Calculated properties

| Formula | Space group | System | Functional | Remark | Net magnetic moment [μB per atom] | measured |
|---|---|---|---|---|---|---|
| Mn2IrPtSn2 | P-4m2 | - | optB88-vdW | doubtful | 1.16 | MnPt0.5Ir0.5Sn (alloy, cubic half-Heusler, F-43m): saturation moment per atom = 0.9267 μB (5 K, SQUID-VSM isothermal magnetisation) |
| CoRuAg3Cu3 | P2/m | - | PBEsol | - | 0.25 | - |
| Mn4Co6SiGe | Amm2 | - | vdW-DF2 | - | 1.51 | - |
| RbMnVCl6 (11-20) surface | P312 | 6.3 Å thick layer | PBEsol | - | 0.78 | - |
| Sr3Co2O4Cl2 | - | slab cut parallel to the (101) plane, ≈8-Å-thick layer | PBEsol | - | 0.42 | - |
| Ta2VO6 | C2/m | (010) surface, 7.4 Å film | r²SCAN+rVV10 | - | 0.33 | - |
| CuMnBiSe3 | P21/m | (100) surface, 15.1 Å film | HLE16 | not the ground state | 0.83 | - |
| NbV3S12 | P1 | - | r²SCAN+D3(BJ) | - | 0.17 | - |
| NbV3Te8 | R-3m | - | r²SCAN+D3(BJ) | - | 0.35 | - |
| Y2HoCs3Se6 | C2/m | - | r2SCAN | - | 0.33 | - |
| FePt5Zn4 | P4/mmm | (110) surface, 4.0 Å film | r2SCAN | - | 0.37 | - |
| Na2Cu2CrTe4 | C2/m | (010) surface, 4.0 Å film | LDA | - | 0.22 | - |
| delta-Mn2GeO4 (010) surface | - | 13.9 Å thick layer | r2SCAN | not the ground state | 1.43 | - |
| FeCo2B (010) surface | Pnma | 9.8 Å thick layer | PBEsol | - | 1.17 | - |
| Ni3W | Pm-3m | - | TM | - | 0.45 | - |
| FeNiZn2 | P4/mmm | - | HSE06 | - | 0.65 | - |
| FeCoNi3 | I4mm | - | PBEsol | - | 1.18 | - |
| MnAg3Se4 | I-42m | - | HSE06 | - | 0.25 | - |
| FeZn2 (001) surface | Cmcm | 6.3 Å thick layer | r2SCAN | - | 0.88 | - |
| MnPt6Ni5 (001) surface | P2/m | 6.5 Å thick layer | r2SCAN | - | 0.96 | - |
| Ba3ScTi2O9 | P-3m1 | - | LDA | - | 0.00 | - |
| TbRu2P2 | I4/mmm | - | PBEsol+U+SOC | - | 1.21 | - |
| Ir2NiO6 (001) surface | P42/mnm | 13.9 Å thick layer | PBEsol | - | 0.26 | - |
| SrCaMg2Co2Ga4 | P4/mmm | - | HISS | - | 0.23 | - |